Crystal; Space group; Case; Functional; Result; expt.
TiTaN2; P-6m2, no. 187; -; r²SCAN; volume 10.3 Å³/atom; -
Cs6GaAl3As2Se6; P2_1, no. 4; -; r2SCAN+rVV10; net magnetic moment 0.00 μB/atom; -
PbBiO2(NO3); C2221; -; HSE; net magnetic moment 0.00 μB/atom; -
TiNbN2; P4/nmm, no. 129; -; r²SCAN; "mean surface energy of the equilibrium shape 1.22 J/m²; share of the equilibrium shape on its main form of face 58 %; flatness of the equilibrium shape 1.25; elongation of the equilibrium shape 1; sphericity of the equilibrium shape 0.81; formation energy of a 5 nm particle -1.409 eV per atom"; -
Zr9S2; I4_1/amd, no. 141; -; r²SCAN; volume 21.0 Å³/atom; volume = 20.77 Å³/atom (diffraction)
InSiSe3; R-3; -; HSE; theoretical band gap 1.67 eV; -
Rh2(TeO3)3; Pnma; (100) surface; the study of adsorption in HSE06 (starting from r2SCAN's structures); "adsorption energy of O by HSE06 2.65 eV; adsorption energy of OH by HSE06 0.61 eV; adsorption energy of O less that of OH by HSE06 2.05 eV"; -
MoReON3H2; Pm, no. 6; -; HSE; theoretical band gap 1.02 eV; -
HfFeAl; Cmcm, no. 63; -; r²SCAN; "largest atomic moment 2.40 μB; magnetisation 0.36 T; size of the spin polarisation at Fermi level 5 %; lead of parallel spins over the best other order 6 meV per magnetic atom"; -
OsAs2Se; P2_1/c, no. 14; -; GGA-PBEsol; net magnetic moment 0.00 μB/atom; -
KLiSn2O2F6; Pnma, no. 62; -; HSE; "theoretical least direct gap 4.86 eV; density 3.98 g/cm³"; -
Nb3Se2S4; P4_2/n, no. 86; (100) surface plane; r²SCAN; work function 5.16 eV; -
La2Au2In; P4/mbm, no. 127; -; r2SCAN+rVV10; bulk modulus 77 GPa; -
Ta2IrC2; I4/mmm; -; GGA-PBEsol; net magnetic moment 0.00 μB/atom; -
K2BaLa2Ti4O13; I4/mmm, no. 139; -; r²SCAN; net magnetic moment 0.00 μB/atom; -
YAgSe; Pnma, no. 62; -; r2SCAN+rVV10; "shear modulus 26 GPa; Young's modulus 70 GPa"; -
LaWSbO6; P2_12_12_1, no. 19; -; GGA-PBEsol; formation energy -2.37 eV/atom; -
Cr3Se4; Fd-3m, no. 227; (110) surface plane; r²SCAN; surface energy 0.77 J/m2; -
SrLaGa3O7; Cmm2, no. 35; (111) surface plane; r²SCAN; surface energy 1.18 J/m2; -
Mn3Al; I4/mmm, no. 139; (111) surface plane; r²SCAN; work function 4.24 eV; -
CsAlSb4Si2Se12; P-42c, no. 112; -; HSE; "theoretical least direct gap 2.44 eV; theoretical band gap with spin-orbit coupling 2.36 eV"; -
CaLaAlSiN4; Pca2_1, no. 29; -; HSE; theoretical band gap 3.66 eV; -
Ra2Ba2O(O2)3; Cmmm; -; r2SCAN+rVV10; bulk modulus 74 GPa; -
Lu2Te3; R-3m, no. 166; (0001) surface plane; r²SCAN; surface energy 0.03 J/m2; -